Simulation summary

TaRh(101) [P4/mmm], 4.6 Å thick by r²SCAN → calculated E<sub>g</sub> 0.00 eV [experimental value: bulk TaRh (phase not stated): band gap = 0 eV (a metal, no gap)]
Ga<sub>2</sub>TeSe [C2/m] by HSE12 → calculated E<sub>g</sub> 1.53 eV [experimental value: GaTe0.5Se0.5 (alloy, monoclinic, C2/m): band gap = 1.8 eV (nanostructure, photoluminescence)]
Cs3AuO [P63/mmc] by RS-DDH → calculated E<sub>g</sub> 2.88 eV
In<sub>5</sub>P<sub>3</sub>Sb<sub>2</sub>(100) [C2], 14.5 Å thick by HSE06 → calculated E<sub>g</sub> 1.39 eV
GdPdBi, film, in (110) orientation,, thickness of about 12 Å, with substitution of the outermost Gd by Y by HSE06 → calculated E<sub>g</sub> 0.00 eV
Ba2Pt3 [Cmce], (110) surface, 4.9 Å film by HSE06 → calculated E<sub>g</sub> 0.62 eV
In<sub>4</sub>P<sub>2</sub>AsSb(11-20) [P3m1], 6.4 Å thick by HISS → calculated E<sub>g</sub> 1.63 eV
Li, film, in (0001) orientation,, thickness of about 15 Å, with substitution of the outermost Li by Ag by TASK → calculated E<sub>g</sub> 0.00 eV
NbFeNi<sub>2</sub>(100) [I4/mmm], 3.6 Å thick by HSE06 → calculated E<sub>g</sub> 0.00 eV
CaPtAl<sub>2</sub>(11-20) [R3m], 10.8 Å thick by MS0 → calculated E<sub>g</sub> 0.00 eV
K<sub>2</sub>CdGeSe<sub>2</sub>S<sub>2</sub> [C2] by PBEsol → calculated E<sub>g</sub> 2.04 eV
Ba2AuP [R-3m] by HSEsol+SOC → calculated E<sub>g</sub> 1.10 eV
LaAgSb<sub>2</sub>(100) [P4/nmm], 4.4 Å thick by r²SCAN → calculated E<sub>g</sub> 0.00 eV [experimental value: bulk LaAgSb2 (P4/nmm): band gap = 0 eV (a metal, no gap)]
MgHg2Zn2Te5 [R3m], (11-20) surface, 4.5 Å film by HSE06 → calculated E<sub>g</sub> 2.66 eV
WCo(10-10) [P6<sub>3</sub>/mmc], 12.4 Å thick by vdW-DF3-opt2 → calculated E<sub>g</sub> 0.00 eV
Zr<sub>2</sub>Co<sub>2</sub>Au(100) [P4/mbm], 10.4 Å thick by HSE06 → calculated E<sub>g</sub> 0.00 eV